Calculated properties

When half-Heusler InLiSi is calculated with HSE06 hybrid DFT, the calculated smallest direct gap is 1.132 eV.

We ran GW (G0W0 from PBEsol) on antifluorite Na2Se and found that its calculated smallest direct gap is 3.659 eV.

When löllingite (FeAs2) (uniaxial strain ε = +3% along [100]) is calculated with GW (G0W0 from PBEsol), the calculated smallest direct gap is 0.571 eV.

When rorisite (CaFCl) (at p = 6 GPa) is calculated with r2SCAN0, the calculated smallest direct gap is 8.190 eV.

We ran DFT (PBEsol) on antifluorite Li2Se (Fm-3m, cubic) (uniaxial strain ε = -0.8% along [001]) and found that its calculated smallest direct gap is 3.353 eV.

When CdPb2Te3 (P-3m1, trigonal) is calculated with DFT (PBEsol) (remark: doubtful: the gap is so narrow that the bands may be crossed or inverted), the calculated smallest direct gap is 0.790 eV.

We ran HSE06 hybrid DFT on AlLiSi (F-43m, cubic) and found that its calculated smallest direct gap is 2.299 eV.

We ran HSE06@PBE on cubic K2SiF6 and found that its calculated smallest direct gap is 9.803 eV. In experiments on K2SiF6 (Fm-3m), the optical gap is 9.6 eV (powder, 7.3 K, exciton peak in synchrotron VUV luminescence excitation spectrum).

We ran GW (G0W0 from PBE) on InLiSe2 (R-3m, rhombohedral) and found that its calculated smallest direct gap is 1.827 eV. As measured, InLiSe2 (orthorhombic, Pna21) has a band gap of 2.86 eV (direct).

When Ga2Al2P3As (P3m1) is calculated with HSE06 hybrid DFT, the calculated smallest direct gap is 2.208 eV.

We ran HSE06 hybrid DFT on LiF (Fm-3m) and found that its calculated smallest direct gap is 11.60 eV. As measured, it has a band gap of 13.6 eV (direct, at zone centre).

We ran GW (G0W0 from PBE) on antifluorite Na2Te and found that its calculated smallest direct gap is 3.517 eV.

When Cd2STe (P-4m2, tetragonal) (ε_biax = +1.5% in the (001) plane, all other strains zero) is calculated with HSE06@PBE, the calculated smallest direct gap is 1.204 eV.

When cubic ZnSe (under biaxial strain of +1% in the (111) plane) is calculated with GW (G0W0 from PBE), the calculated smallest direct gap is 2.251 eV. Measurements on unstrained ZnSe (zincblende, F-43m) find a band gap of 2.67 eV.

When CdMg3Se4 (P-43m, cubic) is calculated with PBE0@PBE, the calculated smallest direct gap is 3.675 eV.

When antifluorite Na2O (at p = 5 GPa) is calculated with HSE06@PBE, the calculated smallest direct gap is 3.866 eV.

When zinc-blende InP (F-43m) (at 4 GPa) is calculated with r2SCANh, the calculated smallest direct gap is 1.926 eV. In the lab, InP (F-43m) at ambient pressure shows a band gap of 1.35 eV (300 K).

When anatase TiO2 is calculated with GW (G0W0 from PBE), the calculated smallest direct gap is 3.943 eV. In the lab, TiO2 (I41/amd) shows a smallest direct gap of 3.98 eV (anatase, experiment quoted from earlier work).

When delafossite CuAlO2 (R-3m) (at 8 GPa) is calculated with GLLB-SC, the calculated smallest direct gap is 4.472 eV.

We ran DFT (PBEsol) on wurtzite AlN (P63mc, hexagonal) (under biaxial strain of -1.5% in the (0001) plane) and found that its calculated smallest direct gap is 4.421 eV. When unstrained AlN (2H, P63mc) is measured, the band gap is 6.2 eV (direct).

We ran GW (G0W0 from PBE) on KI (Pm-3m, cubic) and found that its calculated smallest direct gap is 5.543 eV. In experiments on KI (rocksalt, Fm-3m), the band gap is 6.0 eV.

We ran HSE06@PBE on wurtzite BP (P63mc) (+3% uniaxial strain along [0001]) and found that its calculated smallest direct gap is 3.443 eV. In experiments on BP (F-43m), the smallest direct gap is 4.25 eV (film, photo- and electroreflectance).

When ZnTe (F-43m) (+1% biaxial strain in the (001) plane, other dimensions held) is calculated with DFT-LDA, the calculated smallest direct gap is 1.165 eV. Measurements on unstrained ZnTe (F-43m) find a band gap of 2.26 eV (298 K).

When B3 BeS (at p = 6 GPa) is calculated with GW (G0W0 from PBE), the calculated smallest direct gap is 7.278 eV.